Compound, Space group, Case, Functional, Remark, Result, experimental value
SrMnNiGe2, F222, F222 order, DFT-PBEsol, doubtful, net magnetic moment 0.17 μB/atom, -
C2H7N3O2, P-1, -, r²SCAN+rVV10, -, formation energy -0.25 eV/atom, -
O, C2/m, -, rev-vdW-DF2, -, volume 11.9 Å³/atom, -
Mg3La3NiPd2, P-62m, -, PET-OMat-S (machine-learned potential), -, formation energy -0.53 eV/atom, -
ZrTi2Pt, Ama2, on the lattice of Ti2VPt, DFT (r2SCAN), -, density of states within about 0.2 eV of the Fermi level 1.036 states/eV per atom, -
GaAl6BN8, P3m1, on the lattice of InAl6BN8, hybrid DFT (HSE06), -, calculated band gap 4.56 eV, -
La3PbN2, I4/mmm, -, DFT (r2SCAN), -, formation energy -1.30 eV/atom, -
RuCo6, C2/m, +0.5% biaxial strain in the (100) plane, DFT-PBEsol, -, "density of states within about 0.2 eV of the Fermi level 1.458 states/eV per atom; spin polarisation near the Fermi level -28.46 %; largest spin moment on one atom 1.700 μB; energy relative to the unstrained cell 0.573 meV/atom; mean in-plane stress, positive in tension 1.618 GPa", -
Mo4CrSi3, I4/mcm, -0.5% biaxial strain in the (100) plane, DFT (r2SCAN), -, volume 13.6 Å³/atom, -
D022 VPt3, I4/mmm, -, AM05, -, density of states within about 0.2 eV of the Fermi level 0.958 states/eV per atom; mean Fermi velocity 3.009 10⁵ m/s; spin polarisation near the Fermi level 26.66 %; largest spin moment on one atom 0.531 μB, "VPt3 (phase not stated): ordered moment 1 μB (for V, 1.7 K, atomically ordered)"
Li2CdSiS2Se2, Cc, "+1.5% biaxial strain in the (001) plane, other dimensions held", hybrid DFT (HSE06), -, calculated smallest direct gap 2.903 eV, -
CuCN2, P63/mmc, -, r²SCAN-L, -, density of states within about 0.2 eV of the Fermi level 0.716 states/eV per atom, -
Sr2Co4CuSb3, P-4m2, -, SevenNet-l3i5 (machine-learned potential), -, lowest optical phonon at the zone centre (negative if imaginary) 32.55 cm⁻¹, -
Ni5MgAs, P4/mmm, -, DFT (LDA), doubtful: it includes the strain energy of another functional's geometry, formation energy -0.17 eV/atom, -
CsTcF6, R-3m, -, DFT (r2SCAN), -, formation energy -2.49 eV/atom, -
MnC4N6, P42/mnm, -, PET-OMat-S+D3(BJ) (machine-learned potential), not the ground state, volume 16.5 Å³/atom, "MnC4N6 (Pnnm): volume 15.27 Å³/atom (123 K, diffraction)"
YbRuSe3, Pnma, -, DFT-PBEsol, -, volume 19.7 Å³/atom, -
Sc4CSeS, Imma, -, DFT-PBEsol, -, density of states within about 0.4 eV of the Fermi level 0.584 states/eV per atom, -
ordered Hf0.25Ti0.75O2, Cm, -1% biaxial strain in the (001) plane, DFT-PBEsol, -, volume 11.9 Å³/atom, -
BaNiCu2, R-3m, -, DFT-PBEsol, -, volume 19.9 Å³/atom, -
Cu2ZrTe3, P21/m, -, HSE06+D3(BJ), -, calculated smallest direct gap 0.542 eV, -
Zr4Pt2NiPd, Pm, +0.8% biaxial strain in the (001) plane, DFT (r2SCAN), -, "density of states within about 0.2 eV of the Fermi level 0.703 states/eV per atom; energy relative to the unstrained cell 1.165 meV/atom; mean in-plane stress, positive in tension 1.320 GPa", -
Cd5HgS5Te, P3m1, -, vdW-DF2, doubtful: it includes the strain energy of another functional's geometry, formation energy -0.62 eV/atom, -
SrPb2Br6, R-3m, -, r²SCAN+rVV10, -, hole mass (harmonic mean over directions) 1.843 m_e, -